Computed values

rev-vdW-DF2 predicts that As2IrCoO6 (P4mm, #99) has a volume of 11.5 A^3/atom. optB88-vdW predicts that SrCd2As2 (P-3m1) (+1% uniaxial strain along [1-100]) has a volume of 26.4 A^3/atom. PET-OMAD-S (machine-learned potential) gives Sn2S3Se (Imm2, #44) (uniaxial strain ε = +2.4% along [100]) a volume of 24.0 A^3/atom. DFT (r2SCAN) predicts that InSc5N6 (Cmmm, #65) has a volume of 11.7 A^3/atom. DFT (PBEsol) predicts that ZrSiC2 (P3m1) (-2% biaxial strain in the (0001) plane) has a volume of 12.8 A^3/atom. MACE-MPA-0 (machine-learned potential) gives In2Cd3GeO8 (Cm, #8) (uniaxial strain ε = -3% along [100]) a volume of 14.1 A^3/atom. DFT (LDA) gives Pd5Re3 (Pmm2, #25) a volume of 14.1 A^3/atom. PET-MAD-S 1.6 (machine-learned potential) predicts that Cu4SbAs (P4mm, #99) has a volume of 15.1 A^3/atom. MACE-MPA-0 (machine-learned potential) gives CaCu5-type Co5La (uniaxial strain ε = +0.5% along [1-100]) a volume of 14.6 A^3/atom. When unstrained Co5La (P6/mmm) is measured, the volume is 14.96 Å³/atom (diffraction). DFT (PBEsol) predicts that Sr2RbCsI6 (P4/mmm, #123) has a volume of 50.9 A^3/atom. vdW-DF-cx gives delafossite CuYO2 (R-3m) a volume of 15.2 A^3/atom. PET-OMat-S+D3(BJ) (machine-learned potential) predicts that GeSi2N4 (P21/m, #11) (uniaxial strain ε = -1.6% along [010]) has a volume of 11.0 A^3/atom.